optB86b-vdW predicts that MnSn2 (Pnnm) (remark: not the ground state) has a net magnetization of 0.91 μ_B/atom.
rVV10 gives tetragonal MnZnSe2 (No. 115) a net magnetization of 0.00 μ_B/atom.
PBEsol+SOC gives rhombohedral NiY2SiO6 (No. 148) a net magnetization of 0.20 μ_B/atom.
AM05 predicts that Pt4Ni6LiAu (I4/mmm) has a net magnetization of 0.35 μ_B/atom.
TM gives rhombohedral Fe2Ni2Tl (No. 166) a net magnetization of 1.25 μ_B/atom.
DFT (PBEsol) gives L12 Ni3In (uniaxial strain ∥ [001]: +2.4%) a net magnetization of 0.17 μ_B/atom.
DFT (PBEsol) gives cubic Mo3Co (No. 223) (at the lattice parameters of Mo3Al) a net magnetization of 0.38 μ_B/atom.
PBEsol+SOC gives FePd3 (I4/mmm) a net magnetization of 1.00 μ_B/atom. Experiment gives FePd3 (Pm-3m) a saturation moment per atom of 1.1 μB (magnetic induction).
r2SCAN meta-GGA gives orthorhombic VBiTe (No. 31) (remark: not the ground state) a net magnetization of 0.83 μ_B/atom.
DFT (PBEsol) predicts that tetragonal Y4Ti4Ga3Ge (No. 107) (remark: doubtful) has a net magnetization of 0.03 μ_B/atom.
MVS predicts that CrSnS2 (R-3m) (remark: not the ground state) has a net magnetization of 0.76 μ_B/atom.
DFT-LDA gives trigonal Co2PdAl3 (No. 164) a net magnetization of 0.00 μ_B/atom.